Calculated properties

Compound, Space group, System, Method, Remark, Result, lab value
olivine-type Cd2GeO4, Pnma, -, r2SCANh, -, volume 13.6 Å³ per atom, volume = 13.54 Å³/atom (diffraction)
tetragonal Ti₂Na₂Sb₂O, "I4/mmm, tetragonal", -, RPBE, -, spin moment of Ti 0.41 μB, -
cubic magnesium silicide, "Fm-3m, cubic", -, "r2SCAN, at 300 K with vibrations", -, volume 21.5 Å³ per atom, volume = 21.34 Å³/atom (diffraction)
brucite (magnesium hydroxide), -, -, r2SCAN+rVV10, -, lattice constant a 3.134 Å; lattice constant c 4.612 Å, "a = 3.15, c = 4.783 Å (brucite, trigonal, 300 K, synchrotron powder X-ray diffraction)"
BeAl6O10, P21/c, -, AM05, -, lattice constant a 8.953 Å; lattice constant b 13.866 Å; lattice constant c 9.585 Å; cell angle β 90.03 degrees, -
1T-tin diselenide, "P-3m1, trigonal", -, PBE0, -, lattice constant a 3.823 Å; lattice constant c 6.958 Å, "a = 3.83 Å (CdI2-type layered, single crystal, HRTEM)"
tetragonal Na3PS4, P-421c, -, PBE, without LO-TO splitting, top optical phonon 540 cm⁻¹, "highest zone-centre phonon = 570 cm⁻¹ (powder, 100 K, Raman)"
orthorhombic neodymium(III) telluride, "Pnma, orthorhombic", -, BLYP, -, energy of formation -1.48 eV per atom, Nd2Te3 (phase not stated): formation enthalpy = -190 kcal/mol (298 K)
Pt2Al3, P-3m1, -, r2SCANh, -, volume 15.8 Å³ per atom, -
trigonal ZrSeS, "P3m1, trigonal", on the r2SCAN+rVV10 structure, r2SCAN0, -, theoretical band gap 2.19 eV, "ZrSeS (alloy, P-3m1): band gap = 1.32 eV (optical absorption)"
chalcopyrite manganese germanium diarsenide, -, -, revTPSS, -, energy of formation 0.04 eV per atom, -
body-centered cubic lithium metal, -, -, BEEF-vdW, -, volume 19.7 Å³ per atom, "volume = 21.63 Å³/atom (293 K, diffraction)"
cubic Co₂Sc, "Fd-3m, cubic", -, PBE+D3, -, lattice constant a 6.807 Å, a = 6.921 Å (C15 Cu2Mg type)
zinc-blende GaAs, F-43m, -, "r2SCAN, Reuss's bound at 300 K", -, bulk modulus 70 GPa, bulk modulus = 75.5 GPa
tetragonal dicalcium magnesium disilicate, "P-42₁m, tetragonal", -, PBE0, -, elastic constant C33 158 GPa; elastic constant C44 23.7 GPa; elastic constant C66 63.8 GPa, "C33 = 151 GPa (295 K, piezoelectric resonance), C44 = 30 GPa (295 K, piezoelectric resonance), C66 = 54 GPa (295 K, piezoelectric resonance)"
monoclinic neodymium phosphate, "P2₁/c, monoclinic", -, r2SCAN, -, isotropic shear modulus 62.3 GPa; isotropic Young's modulus 160 GPa; isotropic Poisson's ratio 0.289; elastic constant C11 271 GPa; elastic constant C12 73.2 GPa; elastic constant C13 76.6 GPa, "shear modulus = 61 GPa (polycrystal), Young's modulus = 164 GPa (polycrystal)"